Simulation summary

## Ir$_{3}$Li (P4/mmm)
HSE results
remark: doubtful
density of states within about 0.2 eV of the Fermi energy: 0.549 states/eV per atom

## NaSr$_{2}$InI$_{2}$Br$_{4}$ (P1), under 0.5 GPa
LDA results
V/N: 35 Å^3/atom

## Y3Sc2InN6 (P4/mmm)
PET-MAD-S 1.6 (machine-learned potential) results
K$_{0}$: 162 GPa

## Mg$_{2}$Cd$_{3}$S$_{3}$Te$_{2}$ (R3m)
r2SCAN+D4 results
m$_{e}$*: 0.19 m_0

## TaNiGa (F$\bar{4}$3m)
GGA-PBEsol results
remark: without LO-TO splitting
top zone-centre optical mode: 275 cm⁻¹

## Si$_{2}$MoVN$_{4}$ (P3m1)
LDA results
density of states within about 0.2 eV of the Fermi energy: 0.295 states/eV per atom

## NiSe$_{6}$Br$_{2}$ (P$\bar{1}$)
rVV10 results
remark: doubtful
m$_{e}$*: 0.99 m_0

## Ti3Fe6In2Ga (Immm)
LDA results
computed E$_{gap}$: 0.0 eV

## 2H delafossite YCuO$_{2}$
GGA-PBEsol results
formation energy per atom: -2.4 eV per atom

## Ti$_{2}$AlN MAX phase, uniaxially strained by +2% along [1$\bar{1}$00]
LDA results
V/N: 13 Å^3/atom

## CaInN (P4/nmm)
r²SCAN results
formation energy per atom: -0.7 eV per atom

## wurtzite MgTe (P63mc), +1.5% biaxial strain in the (0001) plane
r²SCAN results
V/N: 34 Å^3/atom
measured: unstrained MgTe (P63mc): volume 33.00 Å³/atom (diffraction)

## NbCo$_{3}$Al$_{2}$ (P4/mmm)
r²SCAN results
formation energy per atom: -0.4 eV per atom

## Bi2CeLi3 (P-3m1, trigonal), (10-10) in-plane biaxial strain of +0.75%
r2SCAN+SOC results
net magnetic moment μ: 0.2 μB/atom

## TiMo$_{4}$ (R$\bar{3}$m)
PBEsol+SOC results
density of states within about 0.2 eV of the Fermi energy: 0.540 states/eV per atom

## LiHgBiF$_{6}$ (P3)
SevenNet-l3i5 (machine-learned potential) results
K$_{0}$: 51 GPa

## CaBiO$_{3}$ (R3), under 15 GPa
r²SCAN results
remark: without LO-TO splitting
top zone-centre optical mode: 680 cm⁻¹

## Pt$_{3}$Al (Pm$\bar{3}$m)
MEAM (force field) results
remark: without LO-TO splitting
top zone-centre optical mode: 358 cm⁻¹

## Zn4SeTe3 (Pmm2)
N12 results
Debye temperature from elastic constants: 236.0 K

## LaInS$_{2}$ (Pmma)
r2SCAN+SOC results
formation energy per atom: -1.3 eV per atom

## Ca$_{3}$AsFBr$_{2}$ (P4/mmm)
MS2 results
V/N: 28 Å^3/atom

## TiZnGa (P-6m2)
optPBE-vdW results
lowest zone-centre optic mode frequency (negative when imaginary): 74.24 cm⁻¹

## Sc$_{3}$Au (Pm$\bar{3}$n)
PET-OMat-S (machine-learned potential) results
longitudinal wave velocity of the polycrystalline aggregate: 3.707 km/s
v$_{t}$ (polycrystal): 1.398 km/s
Debye temperature from elastic constants: 170.9 K

## hexagonal delafossite ScCuO$_{2}$, uniaxially strained by -3% along [1$\bar{1}$00]
HSE results
computed E$_{gap}$: 3.6 eV
measured: unstrained ScCuO2 (phase not stated): optical gap 3.3 eV